DFT results

Crystal	Space group	System	Method	Remark	Result	measured
YLaSiGeO7	P1	+2.4% biaxial strain in the (010) plane	DFT (PBE)	-	hole effective mass (harmonic mean over directions) 2.608 m0	-
gallium sulfide GaS	R-3m	-2.4% biaxial strain in the (0001) plane	DFT-LDA	-	hole effective mass (harmonic mean over directions) 0.398 m0; E_strain 11.37 meV per atom; mean in-plane stress σ∥ (positive = tensile) -3.836 GPa	-
PbBPF10	P-62m	-	DFT (PBEsol)	doubtful	hole effective mass (harmonic mean over directions) 4.907 m0	-
lithium tantalum niobium oxide Li2TaNbO6	R-3	+2% biaxial strain in the (0001) plane	AM05	-	hole effective mass (harmonic mean over directions) 1.942 m0	-
Mo2Se3Te	P3m1	-1% uniaxial strain along [11-20]	vdW-DF-C09	-	hole effective mass (harmonic mean over directions) 1.173 m0	-
tin hafnium nitride SnHf5N8	R-3m	-	DFT (PBEsol)	-	hole effective mass (harmonic mean over directions) 0.633 m0	-
magnesium lutetium titanium oxide MgLu2TiO6	P4/mmm	on the lattice of MgLa2TiO6	DFT (PBEsol)	doubtful	hole effective mass (harmonic mean over directions) 1.310 m0	-
CSi5N8	F-43m	-	DFT (PBEsol)	doubtful	hole effective mass (harmonic mean over directions) 0.715 m0	-
magnesium tin oxide MgSn3O4	Pmm2	-	PBE+D3(BJ)	-	hole effective mass (harmonic mean over directions) 0.700 m0	-
cadmium indium gallium oxide CdInGaO4	R3m	-	DFT (PBEsol)	doubtful	hole effective mass (harmonic mean over directions) 0.910 m0	-
manganese sulfide MnS	I-4m2	-	r2SCAN meta-GGA	-	hole effective mass (harmonic mean over directions) 1.374 m0; highest spin magnetic moment among all atomic sites 4.128 μB	MnS (Fm-3m): ordered moment = 4.54 μB (powder, for Mn, 4.2 K, neutron diffraction)
copper aluminum gallium selenide Cu2AlGaSe4	P-3m1	-	PBE+U	-	hole effective mass (harmonic mean over directions) 0.513 m0	-
tetragonal SrTiO3	-	-3% biaxial strain in the (001) plane	DFT (PBE)	doubtful	hole effective mass (harmonic mean over directions) 3.883 m0	-
Mg2SSe	R-3m	-1.2% biaxial strain in the (11-20) plane	mBJ	-	hole effective mass (harmonic mean over directions) 0.498 m0	-
Sn3Se5S	-	sheet, -1% biaxial strain in its plane	DFT (PBE)	-	hole effective mass (harmonic mean over directions) 0.406 m0; E_strain 2.337 meV per atom; avg. in-plane σ2D (tension > 0) -0.800 N/m	-
Al12P6BiSb4As	Cm	-	DFT-LDA	-	hole effective mass (harmonic mean over directions) 0.217 m0	-